Simulation summary

| Formula | Space group | Case | expt. | Functional | Remark | Result |
|---|---|---|---|---|---|---|
| InCu₇O₄ | No. 12 | Vac_{Cu}[0] (site 2 of 4), 24-atom supercell | - | DFT-r2SCAN | - | calculated widest gap near the Fermi level 0.507 eV; calculated gap between filled and empty levels 0.000 eV |
| Mg2Zn2S3Se | P3m1 | - | - | HSEsol | - | calculated widest gap near the Fermi level 2.899 eV; calculated gap between filled and empty levels 2.899 eV |
| W₂Mo₂S₅Se₃ | No. 6 | Mo_{W}[0] (next to 4 S and 2 Se), 24-atom supercell | - | DFT (LDA) | - | calculated widest gap near the Fermi level 0.749 eV; calculated gap between filled and empty levels 0.749 eV |
| ordered In₀.₆Al₀.₄P | No. 8 | Sb_{P} (site 4 of 5), 1-in-15 replacement | In0.6Al0.4P (alloy, P63mc): band gap 2.23 eV (nanostructure, 300 K, photoluminescence) | DFT-HSE06 | - | calculated widest gap near the Fermi level 1.513 eV; calculated gap between filled and empty levels 1.513 eV |
| wurtzite aluminium phosphide | - | Te_{P}, 4.17% Te doping | undoped AlP (zincblende, F-43m): band gap 2.41 eV (300 K, indirect) | DFT-r2SCAN | - | calculated widest gap near the Fermi level 2.178 eV; calculated gap between filled and empty levels 0.000 eV |
| FeTeS | No. 31 | - | - | DFT-PBE | - | calculated widest gap near the Fermi level 0.322 eV; calculated gap between filled and empty levels 0.322 eV |
| ordered WS₁.₅Se₀.₅ | No. 25 | Re_{W} (site 3 of 4), 1-in-8 replacement | - | DFT-PBE | - | calculated widest gap near the Fermi level 0.551 eV; calculated gap between filled and empty levels 0.000 eV |
| rutile magnesium fluoride | - | In_{Mg}, 1-in-8 replacement | undoped MgF2 (P42/mnm): band gap 12.2 eV | DFT-HSE06 | doubtful: a missing or small moment may come from starting with too little spin, or none | calculated widest gap near the Fermi level 6.268 eV; calculated gap between filled and empty levels 0.000 eV; net spin moment of the cell 0.000 μB; largest spin moment on one atom 0.000 μB |